DFT results

Na2LaBiTeS3 (Pm) by HSE => computed band gap 2.46 eV
ordered ScTe<sub>0.5</sub>Se<sub>0.5</sub> (R-3m, No. 166) by r2SCAN-L => computed band gap 0.00 eV
KTlInNbTe<sub>4</sub> (I222, No. 23) by PBE0 => computed band gap 2.18 eV
ordered RbAuSe<sub>0.5</sub>Te<sub>0.25</sub>S<sub>0.25</sub> (Imm2, No. 44) by vdW-DF3-opt1 => computed band gap 1.68 eV
NbRh<sub>5</sub> (Cmmm, No. 65), (001) plane strained biaxially by +2.4%, remaining dimensions unchanged by HISS => computed band gap 0.00 eV
BaZrAs<sub>2</sub> (P6<sub>3</sub>/mmc, No. 194) by HSE => computed band gap 0.00 eV
AgLa (Pm-3m, No. 221) by HSE03 => computed band gap 0.00 eV [measured: band gap 0 eV (a metal, no gap)]
ordered Ge<sub>0.8</sub>Si<sub>0.2</sub> (C2/m, No. 12) by LAK => computed band gap 1.00 eV [measured: Ge0.8Si0.2 (diamond, random alloy, Fd-3m): band gap 0.85 eV (300 K)]
B<sub>4</sub>N<sub>2</sub>AsP (Pm, No. 6), at 3 GPa by HSE (remark: doubtful) => computed band gap 0.50 eV
CsAuMgTe<sub>2</sub> (Cmme, No. 67), (010) plane strained biaxially by +3%, remaining dimensions unchanged by RS-DDH => computed band gap 3.29 eV
Mg<sub>5</sub>ZnO<sub>6</sub> (P-3m1, No. 164), (0001) plane strained biaxially by +2.25%, remaining dimensions unchanged by MS-PBEl => computed band gap 3.66 eV
ordered Sc<sub>0.5</sub>In<sub>0.25</sub>Al<sub>0.25</sub>N (P4mm, No. 99), +1.5% biaxial strain parallel to (001) by TASK => computed band gap 1.07 eV